Calculations on thallium cobalt trichloride (TlCoCl$_{3}$) (space group P6$_{3}$/mmc) (-0.8% equibiaxial strain in (10-10)) with PBEsol yield a magnetic moment of 0.6 μB/atom.
Calculations on S$_{4}$Se$_{2}$TiV$_{2}$ (space group P-3m1) with vdW-DF2 yield a magnetic moment of 0.2 μB/atom.
With HSE06, we obtain for Fe$_{3}$N$_{2}$ (space group I4/mmm) (+0.75% [100] uniaxial strain) (remark: not the ground state) a magnetic moment of 0.0 μB/atom.
With PBEsol, we obtain for CuMnZn$_{6}$ (space group P4/mmm) (remark: doubtful: it relaxed to a cell whose proportions differ from the given one's by over 8%) a magnetic moment of 0.4 μB/atom.
With AM05, we obtain for AgCo$_{2}$Zr$_{2}$ (space group Immm) (-0.75% equibiaxial strain in (001)) a magnetic moment of 0.1 μB/atom.
With PBEsol, we obtain for Cl$_{4}$Fr$_{2}$I$_{2}$Mn (space group I4/mmm) (+1% equibiaxial strain in (001)) a magnetic moment of 0.3 μB/atom.
With r2SCAN+SOC, we obtain for B2 iron monoaluminide a magnetic moment of 0.4 μB/atom.
Calculations on Mn2FeGa (space group F-43m) (-1% biaxial strain in the (001) plane) with HSE06 yield a magnetic moment of 2.9 μB/atom. In the lab, unstrained Mn2FeGa (tetragonal Heusler (D0_22-type), I4/mmm) shows a saturation moment per atom of 0.1775 μB (5 K, magnetometry).
With HSE06, we obtain for CoFeHfMn$_{2}$Si$_{4}$Zr (space group P2) a magnetic moment of 1.1 μB/atom.
Calculations on L12 Pd$_{3}$V (+2.25% [111] uniaxial strain) with WC (remark: not the ground state; doubtful) yield a magnetic moment of 0.3 μB/atom.
With HSE06, we obtain for F$_{6}$ReSr (space group R-3) a magnetic moment of 0.4 μB/atom.
Calculations on Co$_{5}$Fe (space group P-62m) with TASK yield a magnetic moment of 1.9 μB/atom.
With optB86b-vdW, we obtain for Pd$_{2}$Ti$_{3}$Zn (space group P4mm) a magnetic moment of 0.1 μB/atom.
Calculations on Fe2Ni (space group Fd-3m) with HSE06 yield a magnetic moment of 2.2 μB/atom.
With LAK, we obtain for As$_{2}$BaCrNi (space group I-4m2) (at p = 12 GPa) (remark: doubtful) a magnetic moment of 0.4 μB/atom.
Calculations on CoRh$_{2}$Zn (space group P4/mmm) with LDA yield a magnetic moment of 0.6 μB/atom.